Calculated properties

NbSeBr2 (C2) was studied in DD-r2SCANH, where its calculated minimum direct energy gap equals 1.947 eV. Within DFT (r2SCAN), tetragonal InTe (I4/mcm) (+1.6% uniaxial strain along [001]) (remark: doubtful: the gap is so narrow that the bands may be crossed or inverted) is found to have a calculated minimum direct energy gap of 0.300 eV. Measurements on unstrained InTe (I4/mcm) find a band gap of 0.22 eV (polycrystal, optical absorption). Within LAK, MgMn2O8 (P-3m1) is found to have a calculated minimum direct energy gap of 1.923 eV. Within evGW0@r2SCAN, CS2 (P4_2/mnm) is found to have a calculated minimum direct energy gap of 5.887 eV. Sn3Hf2S6Se4 (P3m1) (2 GPa) was studied in HSE06+D3, where its calculated minimum direct energy gap equals 1.919 eV and its direction-averaged hole mass mh (harmonic mean) equals 0.332 m_0. NaCs2SbClF5 (I4mm) (using the Cs2NaFeClF5 cell parameters) was studied in hybrid DFT (HSE06), where its calculated minimum direct energy gap equals 5.339 eV. AlBi2SbTe6 (Pm) was studied in hybrid DFT (HSE06), where its calculated minimum direct energy gap equals 1.059 eV. SnSe2 (R-3m) ([11-20] axis strained by +3%, remaining dimensions unchanged) was studied in HSE03, where its calculated minimum direct energy gap equals 1.217 eV. Experimentally, unstrained SnSe2 (CdI2 type, P-3m1) has a smallest direct gap of 1.62 eV (single crystal, 300 K, forbidden direct transitions, optical absorption edge). Within RS-DDH, C28H22O2S4 (P2_1/c) (1 GPa) is found to have a calculated minimum direct energy gap of 2.120 eV. Within r2SCAN50, BiTlKH (P3m1) (using the KInBiH cell parameters) (remark: doubtful) is found to have a calculated minimum direct energy gap of 1.886 eV. Sc4InN5 (I4/m) was studied in DFT-PBEsol, where its calculated minimum direct energy gap equals 1.435 eV. C4Cl3CoO4Ge (R3) (on the lattice of C4Cl3CoO4Sn) was studied in LDA+U, where its calculated minimum direct energy gap equals 3.230 eV.